1. ordered ScZr0.5Ti1.5MnP2 (Cm): DFT (PBEsol) magnetization M 0.24 μB/atom
2. ordered Sn0.125Ge0.75Si0.125 (Cm), neutral Ge vacancy (site 1 of 12), supercell size: 32 atoms: optB88-vdW electronic DOS in a window of about ±0.4 eV centered on the Fermi energy 0.168 states/eV per atom
3. wurtzite BP (10-10) surface (P6_3mc), 8.3 Å thick: DFT (r2SCAN) γ_surf 1.59 J/m^2
4. Ta2CoIrGe2 (Pmc21): DFT (PBEsol) electronic DOS in a window of about ±0.4 eV centered on the Fermi energy 0.442 states/eV per atom, ΔE_mix vs. Pnma TaCoGe and Pnma TaIrGe -1.218 meV/atom
5. BeHg5Te6 (010) surface (Cm), 6.7 Å thick: DFT (PBEsol) ionisation energy 5.04 eV
6. NiAl (11-20) surface (P3m1), 8.2 Å thick: DFT (LDA) E_vac − E_F 4.37 eV [experiment: NiAl (Pm-3m): work function 4.8 eV (single crystal, (110) face)]
7. ZrNb2Mo (110) surface (P4/mmm), 4.6 Å thick: DFT (LDA) electronic DOS in a window of about ±0.2 eV centered on the Fermi energy 1.436 states/eV per atom
8. Cs2BaCd2O4 (C2/m): hybrid DFT (HSE06) a-axis lattice constant 13.73 Å, unit cell dimension b 3.983 Å, c 9.933 Å, density 5.609 g/cm3, mean distance to the closest neighbouring atom 2.390 Å, lattice parameter β (conventional cell) 131.0 °
9. TaNiSi (10-11) surface (R-3m), 13.2 Å thick: MS-PBEl electronic DOS in a window of about ±0.2 eV centered on the Fermi energy 0.718 states/eV per atom
10. NiTi2O5 (Cmcm): DFT (PBEsol) formation energy from the elements -2.48 eV/atom
11. ordered Hf0.25Ti0.75Se2 (P1): hybrid DFT (HSE06) density 6.379 g/cm3, mean distance to the closest neighbouring atom 2.522 Å, a-axis lattice constant 6.196 Å, unit cell dimension b 6.225 Å, c 6.438 Å, average distance from Hf to its 7 nearest neighbors 2.708 Å
12. La2AuZnSi2 (11-20) surface (P-6m2), 6.4 Å thick: HSEsol electronic DOS in a window of about ±0.2 eV centered on the Fermi energy 0.407 states/eV per atom